With DFT (r2SCAN), we obtain for hexagonal La-Pd-Ga compound LaPd₆Ga₄ [P6̄m2, #187] a cell volume per atom of 17 Å^3/atom. With DFT (r2SCAN), we obtain for tetragonal ZnSeO₄ [I4̄, #82] a cell volume per atom of 17 Å^3/atom. With DFT (r2SCAN), we obtain for tetragonal strontium magnesium germanide SrMgGe [P4/nmm, #129] a cell volume per atom of 26 Å^3/atom. With DFT (r2SCAN), we obtain for hexagonal zirconium bismuth phosphide Zr₆Bi₂P [P6̄2m, #189] a cell volume per atom of 22 Å^3/atom. With DFT (r2SCAN), we obtain for LaIr2Sn2 [I4/mmm] a cell volume per atom of 22 Å^3/atom. With r²SCAN+U, we obtain for Ti3O5 [P1] a cell volume per atom of 12 Å^3/atom. Experimentally, Ti3O5 (Cmcm) has a volume of 10.77 Å³/atom (diffraction). With DFT (r2SCAN), we obtain for rhombohedral titanium niobium carbide Ti₂NbC [R3̄m, #166] a cell volume per atom of 14 Å^3/atom. With DFT (r2SCAN), we obtain for tetragonal barium nickel rhodium antimonide BaNiRhSb₂ [I4̄m2, #119] a cell volume per atom of 24 Å^3/atom.